First-principles data

- Pb2HfSnO6 (space group Pmm2): DFT-PBEsol lowest ω_opt(Γ) (< 0 if imaginary) -67.23 1/cm
- Sc2GeSiO7 (space group Cm), +1.6% (001) biaxial strain, out-of-plane dimension fixed: DFT-PBEsol mean nearest-neighbour (NN) spacing 1.764 Å, shortest Si–neighbor distance in the first coordination shell 1.618 Å, maximum first-shell bond length around silicon 1.668 Å
- VCoSi (space group F-43m): GW (G0W0@PBE) computed energy band gap 0.8 eV
- SnZnO2 (space group Pm), pressurized to 4 GPa: PBE+D3(BJ) maximum first-shell bond length around zinc 2.110 Å, ΔV/V_0 -6.271 %
- Sb2SSeI2 (space group Pmn2_1), -2.4% [010] uniaxial strain: MACE-MPA-0+D3(BJ) (machine-learned potential) V/N 31 Å3/atom
- ordered Mg2Sn0.5Si0.5O4 (space group F-43m): rigid-ion Morse (force field) V/N 11 Å3/atom
- ordered Ba0.5Sr0.5ZrS3 (space group P-6m2): DFT-PBEsol a 6.708 Å, unit-cell edge length c 6.130 Å, crystal density 4.169 g/cm3, mean nearest-neighbour (NN) spacing 2.699 Å, shortest S–neighbor distance in the first coordination shell 2.535 Å, maximum first-shell bond length around sulfur 2.535 Å
- ScInAl2N4 (space group I-4): DFT (LDA) electron effective mass m* 0.34 m₀
- matlockite PbFCl, (100) plane strained biaxially by -3%: DFT-PBEsol V/N 19 Å3/atom; vs experimental value: unstrained PbFCl (P4/nmm): volume 20.31 Å³/atom (diffraction)
- Sc3Ga2AlN6 (space group Cm), (100) plane strained biaxially by -0.8%: SevenNet-l3i5 (machine-learned potential) E_strained − E_unstrained 1.586 meV/atom, mean in-plane stress (negative in compression) -2.555 GPa
- fct FePt: EAM (force field) V/N 13 Å3/atom; vs experimental value: volume 13.80 Å³/atom (diffraction)
- InAl2AsP2 (space group Cm): r2SCAN+D4 m_h* (harmonic average over directions) 0.293 m₀
- Ru2IrNiSi8 (space group P2/m), (001) plane strained biaxially by -1%: DFT-r2SCAN a 6.752 Å, lattice parameter b 3.873 Å, unit-cell edge length c 7.014 Å, crystal density 6.494 g/cm3, mean nearest-neighbour (NN) spacing 2.372 Å, shortest Si–neighbor distance in the first coordination shell 2.327 Å
- SnSi7 (space group Amm2): DFT-r2SCAN V/N 22 Å3/atom
- TiMoN2 (space group P-6m2): PET-OMat-S (machine-learned potential) formation energy from the elements -1.0 eV per atom
- fluorite-type CoSi2 (space group Fm-3m): DFT-PBE lowest ω_opt(Γ) (< 0 if imaginary) 325.6 1/cm
- HfZrSi2 (space group P21/c), +3% uniaxial strain along [001], other dimensions held: DFT-PBEsol mean density of states in a window of roughly ±0.4 eV centred on E_F 0.300 states/eV per atom, E_strained − E_unstrained 12.67 meV/atom, uniaxial stress (tension positive) 7.663 GPa
- WCu (space group P4/mmm): DFT-PBEsol mean density of states in a window of roughly ±0.2 eV centred on E_F 0.774 states/eV per atom, Fermi-surface average of v_F 5.005 10⁵ m/s
- BiScO3 (space group Pnma), +3% [100] uniaxial strain: WC computed direct gap E_g,dir 2.760 eV
- CdPbSeTe (space group P3m1): DFT-PBE c44 -2.06 GPa
- V2MnCo (space group P4/mmm): vdW-DF-cx formation energy from the elements -0.2 eV per atom
- In2GaN3 (space group Imm2): DFT-PBEsol (remark: without LO-TO splitting) top zone-centre optical mode 614 1/cm
- Sr3Cr2O6 (space group R-3c): PBE+U V/N 14 Å3/atom
- ordered CdCl1.5Br0.5 (space group P3m1): PET-MAD-S 1.6+D3(BJ) (machine-learned potential) bulk modulus B 23 GPa
- Mo2Co2NiSi4 (space group P3m1): DFT-PBEsol a 3.746 Å, unit-cell edge length c 9.959 Å, crystal density 6.596 g/cm3, mean nearest-neighbour (NN) spacing 2.314 Å, shortest Si–neighbor distance in the first coordination shell 2.277 Å, maximum first-shell bond length around silicon 2.791 Å
- PtOS (space group P3m1): rev-vdW-DF2 V/N 14 Å3/atom
- Sr2Cu3O4Br2 (space group I4/mmm), +0.5% [001] uniaxial strain: vdW-DF mean density of states in a window of roughly ±0.4 eV centred on E_F 0.306 states/eV per atom, largest local spin magnetic moment μ_spin 0.000 μ_B
- ordered Cd0.25Mg0.25Zn0.5Se (space group P-42m): DFT-PBEsol electron effective mass m* 0.10 m₀
- KAgCl2 (space group P-3m1): PW91 c13 21.33 GPa, c33 52.63 GPa, c44 7.12 GPa, VRH Poisson's ratio 0.394, longitudinal sound speed in the polycrystalline material 3.322 km s⁻¹, polycrystalline transverse sound velocity 1.391 km s⁻¹
- HfZrTiSiO8 (space group P2): DFT-PBEsol computed direct gap E_g,dir 2.668 eV
- Zn2SO4 (space group P2/c), (001) plane strained biaxially by -1.5%: MACE-MPA-0+D3(BJ) (machine-learned potential) E_strained − E_unstrained 0.770 meV/atom, mean in-plane stress (negative in compression) -0.581 GPa
- Fe2PtNi (space group P2/m), (001) plane strained biaxially by -1.5%: RPBE mean density of states in a window of roughly ±0.2 eV centred on E_F 0.822 states/eV per atom, Fermi-surface average of v_F 3.295 10⁵ m/s, electron spin polarization in an energy window around E_F -58.23 %, largest local spin magnetic moment μ_spin 2.847 μ_B